Simulation summary

KSbO3 (R-3), (11-20) surface, 11.0 Å film; PBEsol; EA: 3.85 eV
BP (Imm2, orthorhombic), neutral B vacancy, under -1.2% of biaxial strain in the (110) plane, 32-atom cell; HSEsol (remark: doubtful); total spin magnetic moment of the cell: 0.250 μB; largest local spin magnetic moment μ_spin: 0.042 μB
GeHfN₈Si₄ (R3m, rhombohedral); LDA; theoretical energy band gap: 1.46 eV
fcc Ag, (001) slab, 10.4 Å film; EAM (force field); surface energy per unit area: 0.70 J/m²; vs measured: Ag (Fm-3m): mean surface energy = 1.14 J/m² (crystal-vapour)
Mo2S3Se, P substituting for S (site 2 of 3) in a sheet, 16.7% P; revTPSS (remark: doubtful); workfunction: 5.72 eV
C₃Nb₂Ta₂ (R3m, rhombohedral), substitutional Mo impurity at the Nb site (3-fold site), 1 in 8; PBEsol; lattice constant a: 3.103 Å; unit cell dimension c: 30.44 Å; average distance from the dopant site to its 3 nearest neighbors: 2.084 Å; ΔV/V (per-atom volumes): -0.695 %
NbO₅Ta (Pmn2₁, orthorhombic), (100) slab, 5.7 Å film; LDA; surface energy per unit area: 0.87 J/m²
Cu₅Pt (P3̄m1, trigonal); PBEsol; enthalpy of formation: -0.03 eV atom⁻¹
MgZnO2 (P3m1), neutral Mg vacancy, under -4.5% of biaxial strain in the (0001) plane, 36-atom cell; PBEsol (remark: doubtful: the moment doesn't fit the electron count, so bands are partly filled on this k-mesh); total spin magnetic moment of the cell: 1.554 μB; largest local spin magnetic moment μ_spin: 0.213 μB
φ-AgIn₂ (I4/mcm, tetragonal); PBE; mean atomic volume: 23.4 Å^3/atom; vs measured: volume = 22.17 Å³/atom (diffraction)
ordered Ga₀.₇₅Al₀.₂₅P₀.₇₅As₀.₂₅ (R3m, rhombohedral), neutral P-on-As antisite defect, 32-atom cell; PBEsol; theoretical largest gap near E_F: 1.274 eV; theoretical E_LUMO − E_HOMO: 1.274 eV
CNVW (R3m, rhombohedral); PBEsol; mean atomic volume: 9.6 Å^3/atom
HgTiN2 (P3m1); PBE; lattice constant a: 3.430 Å; unit cell dimension c: 5.770 Å; density ρ: 7.810 g/cm³; average nearest-neighbor distance: 1.974 Å; min. internuclear distance: 1.783 Å
HfS₂Se₂Sn (Pm, monoclinic), sheet, 1 layer; PBE+D3(BJ) (remark: doubtful); workfunction: 5.94 eV
AgF₆PdRb₂ (I4/mmm, tetragonal); r2SCAN; near-Fermi-level density of states (DOS, window half-width ≈ 0.2 eV): 0.361 states/eV per atom
NiTiO3 (R3c); PBE (remark: not the ground state); mean atomic volume: 10.2 Å^3/atom; vs measured: NiTiO3 (R-3): volume = 10.08 Å³/atom (diffraction)